{"compound": "cesium tetraiodoaluminate", "space_group": "Pnna", "method": "HSEsol", "computed E_gap [eV]": 4.33}
{"compound": "Ni₃Th₂P₄", "space_group": "P4̄m2", "method": "HSE06 hybrid DFT", "computed E_gap [eV]": 0.00}
{"compound": "CuRbC₂", "space_group": "P4₂/mmc", "method": "HSE06 hybrid DFT", "computed E_gap [eV]": 3.24}
{"compound": "VCrNaF₆", "space_group": "P312", "method": "r²SCAN+U", "computed E_gap [eV]": 1.39}
{"compound": "Ti₂CeBaO₆", "space_group": "P4/mmm", "method": "DFT (PBE)", "computed E_gap [eV]": 0.00}
{"compound": "InRbCs₂O₃", "space_group": "C2/m", "method": "r²SCAN+rVV10", "computed E_gap [eV]": 2.58}
{"compound": "indium fluoride", "space_group": "R3̄c", "method": "r²SCAN+rVV10", "computed E_gap [eV]": 5.12, "experiment": "band gap 8.2 eV"}
{"compound": "Y3Ni2BC4", "space_group": "I4mm", "system": "no spin", "method": "r2SCAN meta-GGA", "computed E_gap [eV]": 0.00}
{"compound": "potassium triiodide", "space_group": "Amm2", "method": "HSE06 hybrid DFT", "computed E_gap [eV]": 1.40}
{"compound": "CrB-type IrTh", "method": "r2SCAN meta-GGA", "computed E_gap [eV]": 0.00, "experiment": "band gap 0 eV (a metal, no gap)"}
{"compound": "Cs2HgSnPo4", "space_group": "C2", "method": "r²SCAN+rVV10", "computed E_gap [eV]": 0.69}
{"compound": "lithium metaborate", "space_group": "Pna2₁", "method": "GW (G₀W₀@r²SCAN)", "computed E_gap [eV]": 11.60, "experiment": "LiBO2 (P21/c): optical gap 7.56 eV (vacuum-UV transmission cutoff)"}